Computed values

Within MACE-MPA-0 (machine-learned potential), Sc3YB2N6 (Cm) is found to have a V/N of 15.0 Å³ per atom.
Zn5S3Se2 (R3m) (at 3 GPa) was studied in Stillinger-Weber (force field), where its V/N equals 20.4 Å³ per atom.
NbMoO5 (I4mm) was studied in r²SCAN (remark: doubtful), where its V/N equals 18.2 Å³ per atom.
cuprostibite (Cu2Sb) (under biaxial strain of -0.75% in the (001) plane) was studied in LDA, where its V/N equals 15.2 Å³ per atom. Experimentally, unstrained Cu2Sb (P4/nmm) has a volume of 16.28 Å³/atom (diffraction).
Within r²SCAN, zinc-blende ZnS is found to have a V/N of 19.6 Å³ per atom. When it is measured, the volume is 20.51 Å³/atom (diffraction).
Within SevenNet-l3i5 (machine-learned potential), Ti4C3N (R-3m) is found to have a V/N of 10.0 Å³ per atom.
Within GFN1-xTB (tight binding), SnSi3CGe3 (Pm) is found to have a V/N of 20.2 Å³ per atom.
Ga5AlP4As2 (P3m1) (uniaxially strained by -1.6% along [11-20]) was studied in GGA-PBE, where its V/N equals 21.9 Å³ per atom.
IrCo3 (Pm-3m) was studied in GGA-PBE, where its V/N equals 11.9 Å³ per atom.
Al8C4S3O (R3m) was studied in PET-OMat-S (machine-learned potential), where its V/N equals 15.1 Å³ per atom.
NbMoN2 (P-3m1) (at 10 GPa) was studied in PET-OMAD-S (machine-learned potential), where its V/N equals 9.9 Å³ per atom.
ordered NiGe0.5Si0.5 (Pmm2) was studied in GGA-PBE, where its V/N equals 12.6 Å³ per atom.
TiMo3S4Se4 (Pm) was studied in GFN1-xTB (tight binding) (remark: doubtful: it relaxed to a cell whose proportions differ from the given one's by over 8%), where its V/N equals 18.9 Å³ per atom.
Within SevenNet-0 (machine-learned potential), InAu3O2 (R-3m) (remark: doubtful: it relaxed to a cell whose proportions differ from the given one's by over 8%) is found to have a V/N of 20.7 Å³ per atom.
GeSi5C5Sn (R3) (under biaxial strain of +1% in the (0001) plane) was studied in PET-OMAD-S (machine-learned potential), where its V/N equals 12.8 Å³ per atom.
CoMn3Te4 (C2/m) was studied in MACE-MPA-0 (machine-learned potential), where its V/N equals 21.6 Å³ per atom.
ordered In0.5Al0.5Sb (P-4m2) was studied in PET-OMat-S (machine-learned potential), where its V/N equals 33.2 Å³ per atom.
NbS2 (P-3m1) was studied in LDA, where its V/N equals 17.7 Å³ per atom.
Within GGA-PBE, ordered W0.5Mo0.5Co3 (P-6m2) (under biaxial strain of +1.6% in the (11-20) plane) is found to have a V/N of 11.8 Å³ per atom.
Within SevenNet-l3i5 (machine-learned potential), TlInAs2 (P4/mmm) is found to have a V/N of 25.6 Å³ per atom.
Within PET-OMat-S (machine-learned potential), TiNiSi2 (P4/mmm) (under biaxial strain of -2% in the (001) plane) is found to have a V/N of 12.6 Å³ per atom.
Co5Pd3 (C2/m) (uniaxially strained by -1.5% along [010]) was studied in GGA-PBEsol, where its V/N equals 12.1 Å³ per atom.
hcp Ni (P63/mmc) was studied in PET-OMat-S (machine-learned potential), where its V/N equals 10.8 Å³ per atom. Experimentally, Ni (Fm-3m) has a volume of 10.94 Å³/atom (diffraction).
Sr2GaAl2Ge (Pmm2) was studied in PET-OMat-S (machine-learned potential), where its V/N equals 26.5 Å³ per atom.
ordered Ge0.75Si0.25 (R-3m) (under biaxial strain of +1% in the (0001) plane) was studied in GFN1-xTB (tight binding), where its V/N equals 24.1 Å³ per atom.
Within rev-vdW-DF2, PdAu (R-3m) (-1.2% uniaxial strain along [1-100]) is found to have a V/N of 16.3 Å³ per atom.
GeSiN2O (Cc) (+1% uniaxial strain along [010]) was studied in BLYP, where its V/N equals 13.6 Å³ per atom.
TiSiO4 (F-43m) (under 3 GPa pressure) was studied in CHGNet 0.3.0 (machine-learned potential), where its V/N equals 20.3 Å³ per atom.
Within optB88-vdW, AlP (P6_3/mmc) is found to have a V/N of 25.8 Å³ per atom.
HfSe2 (Fm-3m) was studied in LDA, where its V/N equals 22.1 Å³ per atom.
Within GGA-PBEsol, K2BrCl (P4/mmm) is found to have a V/N of 28.1 Å³ per atom.
Within GGA-PBE, NaCl-type NaBr (under biaxial strain of -1.5% in the (111) plane) is found to have a V/N of 26.8 Å³ per atom. In experiments on unstrained NaBr (Fm-3m), the volume is 26.64 Å³/atom (diffraction).